Computed values

Calculations on YNbO4 (I4_1/amd) with r2SCAN yield a mean atomic volume of 14.6 Å^3/atom. When YNbO4 (C2/c) is measured, the volume is 12.36 Å³/atom (diffraction). Calculations on GaAlSbAs (I212121) with HSE06 yield a calculated smallest direct band-gap energy Eg,dir of 1.53 eV and a calculated band gap in the presence of spin-orbit coupling of 1.24 eV. Calculations on CsRu4GaAl2Ge (P4/nmm) with HSE06 yield a calculated band gap Eg of 0.00 eV. Calculations on GdSnI8O23Cl (P1) with r2SCAN+rVV10 yield an E_hull (compound itself excluded from the hull) of 55 meV per atom and a cohesive energy of the solid of 3.23 eV atom⁻¹. Calculations on BaCu (P63/mmc) with PBEsol yield a net magnetic moment μ of 0.00 Bohr magnetons per atom. Calculations on the (012) surface of SrRhGa4 (Pmma) with r2SCAN yield a work function of 3.78 eV. Calculations on Mg11InSe4S8 (P1) with r2SCANh yield a formation energy from the elements of -1.50 eV atom⁻¹. Calculations on Sr3C14O3 (P2_1) with r2SCAN+rVV10 yield a mass per unit volume of 3.47 g/cc, an E_hull (compound itself excluded from the hull) of 87 meV per atom, a cohesive energy of the solid of 6.94 eV atom⁻¹ and a N(EF) of 0.14 per eV per atom. With r2SCAN, we obtain for WNiPt (Imm2) a net magnetic moment μ of 0.00 Bohr magnetons per atom. Calculations on La3Y2Hf5N10 (C2/m) with PBEsol yield a mass per unit volume of 10.03 g/cc, an E_hull (compound itself excluded from the hull) of 19 meV per atom and a N(EF) of 0.24 per eV per atom. Calculations on Ga2Mo3O12 (R-3) with HSE06 yield a calculated band gap Eg of 5.12 eV. With r2SCAN+rVV10, we obtain for Ra3SnO (Pm-3m) a mass per unit volume of 7.63 g/cc, an E_hull (compound itself excluded from the hull) of -45 meV per atom, a cohesive energy of the solid of 3.74 eV atom⁻¹ and a N(EF) of 0.02 per eV per atom. With HSE06, we obtain for CaGa2Te4 (Cccm) a calculated smallest direct band-gap energy Eg,dir of 1.18 eV. With r2SCAN, we obtain for AgCuO2 (C2/m) a formation energy from the elements of -0.48 eV atom⁻¹. Calculations on BaPbAl4O8 (Pmn2_1) with r2SCAN yield a mass per unit volume of 4.76 g/cc, an E_hull (compound itself excluded from the hull) of 22 meV per atom and a cohesive energy of the solid of 6.00 eV atom⁻¹. With r2SCAN, we obtain for an Y4GaTe3(121) slab (P2/c) an adsorption energy of intact NH3 (r²SCAN) of -1.09 eV.